We ran r²SCAN on Sc₅Nb₆N₁₂ (scandium niobium nitride) [R3̄m] and found that its shear modulus G is 190 GPa and its Young's modulus E is 464 GPa.
When Co₂₇Ag₂₀Ge₂₅Si [P6̄2m] is calculated with r²SCAN (remark: the magnetic order is undecided), the highest magnetic moment on any atom is 1.66 μ_B, the μ_0M_s is 0.00 T, the modulus of the electron spin polarization P(E_F) is 0.00 % and the ferromagnetic stabilization energy relative to the lowest competing magnetic order is -1 meV per magnetic atom.
We ran r2SCAN+U on Ti₁₅IrO₃₂ (titanium iridium oxide) [C2] (remark: the magnetic order is undecided) and found that its net magnetization is 0.02 μB/atom.
We ran r²SCAN on the Th-W compound ThW₂ [Fd3̄m] and found that its cell volume per atom is 21.0 Å³ per atom.
When B₆O [Cmcm] is calculated with r²SCAN, the computed lowest direct bandgap is 2.28 eV.
We ran r2SCAN+rVV10 on RbK5Si12O27 [P321] and found that its computed lowest direct bandgap is 4.33 eV.
When the (0001) face of Ni₃GaSb (nickel gallium antimonide) [P6̄m2] is calculated with RPBE, the DFT-RPBE COOH adsorption energy is -0.91 eV, the DFT-RPBE HCOO adsorption energy is -1.76 eV and the COOH adsorption energy minus HCOO adsorption energy using the RPBE functional is 0.85 eV.
When NiPd2Te2 [P321] is calculated with r²SCAN, the shear modulus G is 34 GPa and the Young's modulus E is 91 GPa.
We ran r²SCAN on Li₇Ag₃₂AuF₄₀ (lithium silver gold fluoride) [P2] and found that its density ρ is 7.05 g/cc, its decomposition energy ΔE_d (compound minus competing phases) is 33 meV per atom and its atomization energy per atom is 3.24 eV/atom.
We ran HSE06 on La3YSe6 [R-3] and found that its computed band gap is 3.24 eV.
When the (114) surface of D023 TiAl3 [I4/mmm] is calculated with the study of adsorption in HSE06+D4 (starting from r2SCAN's structures), the E_ads(H) from HSE06+D4 is -0.67 eV, the E_ads(N) from HSE06+D4 is -1.83 eV and the E_ads(H) − E_ads(N) (HSE06+D4) is 1.16 eV.
When RbV₄O₁₀ (rubidium vanadium oxide) [C2/m] is calculated with r²SCAN, the shear modulus G is 34 GPa and the Young's modulus E is 87 GPa.
When the (0001) face of Sc₃Hf₄N₈ (scandium hafnium nitride) [R3̄m] is calculated with r²SCAN, the r2SCAN molecular adsorption energy of H₂O is -0.43 eV.
When TlPaO₃ (thallium protactinium oxide) [Pm3̄m] is calculated with r2SCAN+rVV10, the density ρ is 9.66 g/cc, the decomposition energy ΔE_d (compound minus competing phases) is -43 meV per atom and the atomization energy per atom is 6.53 eV/atom.
When ordered TiGe₀.₂₅Si₁.₇₅ [P1̄] is calculated with r²SCAN, the formation energy per atom is -0.52 eV/atom.
We ran an optimally tuned hybrid (PBE-based, with a spin-orbit correction) on delafossite AgRhO2 [R-3m] and found that its computed energy difference ΔE_g between the smallest direct and fundamental band gaps using the optimally tuned (OT) hybrid is 0.29 eV.
When Ta2WC2 [Immm] is calculated with r²SCAN, the cell volume per atom is 12.3 Å³ per atom.
We ran r²SCAN on the Ba-La-Mg-Cu compound BaLaMg₄Cu₁₈ [P6̄m2] and found that its shear modulus G is 41 GPa and its Young's modulus E is 107 GPa.
We ran PET-MAD, on structures that it relaxed and DFT didn't on the (131) face of Sc₂Si₃ (scandium silicide) [Cmcm] (remark: on (131), next to Sc and Si) and found that its MLIP activation barrier E_a for N₂ dissociation from the gas phase at MLIP-optimized geometries is 0.33 eV and its E_ads(dissociated N₂, adjacent fragments, MLIP//MLIP) is -2.54 eV.
When the ordered Sn₀.₂Ge₀.₈ (321) surface [I4₁/a] is calculated with r2SCAN+rVV10, the specific surface energy is 1.15 J/m2.
Measurements on BaMoO4 (I41/a) find an optical gap of 4.43 eV (at an unstated temperature, by optical absorption, on a single crystal). When scheelite-type BaMoO₄ [I4₁/a] is calculated with an optimally tuned hybrid with spin-orbit coupling, the computed band gap is 6.62 eV.
When MgIn₁₀Se₁₀S₆ [Cm] is calculated with r²SCAN, the cell volume per atom is 25.8 Å³ per atom.
We ran r²SCAN on In₈Ga₆MoSiF₃₂ [C2/m] and found that its net magnetization is 0.00 μB/atom.
We ran r2SCANh on MoGa₆Al₇Sb₆As₇O [P1] and found that its cell volume per atom is 24.7 Å³ per atom.
We ran r²SCAN on the Ag₃Ge₅As₄P₂ (101) surface [I4̄2m] (remark: may be polar) and found that its specific surface energy is 0.87 J/m2.
We ran r²SCAN on a neutral missing Zr atom (v_{Zr}) in Zr-Co-Bi compound Zr₆Co₅Bi₆ [P4̄m2] and found that its total magnetic moment change ΔM upon vacancy formation is 0.00 μ_B.
We ran r²SCAN on TlCoFe₂Te₃ (thallium cobalt iron telluride) [P2₁/m] and found that its weighted surface energy γ̄ (Wulff shape) is 0.19 J/m2, its ECS flatness is 1.04, its elongation of the Wulff polyhedron is 2.76, its sphericity Ψ of the equilibrium particle shape is 0.83 and its formation energy at a particle size of 5 nm is -0.109 eV/atom.
When BaTaO₃ (barium tantalum oxide) [Pm3̄m] is calculated with r2SCAN+rVV10, the cell volume per atom is 13.6 Å³ per atom.
When Si₂Te₃ [P3̄1m] is calculated with rev-vdW-DF2, the net magnetization is 0.00 μB/atom.
When RuOsTe₄ (ruthenium osmium telluride) [P2₁/c] is calculated with HSE06, the computed band gap is 0.57 eV.
We ran r²SCAN on Li₇Cu(SO₄)₄·4H₂O [P1] and found that its shear modulus G is 18 GPa and its Young's modulus E is 45 GPa.
We ran r2SCAN+rVV10 on the (211) face of Cs₈PdI₆ (cesium palladium iodide) [Fm3̄m] and found that its specific surface energy is 0.21 J/m2.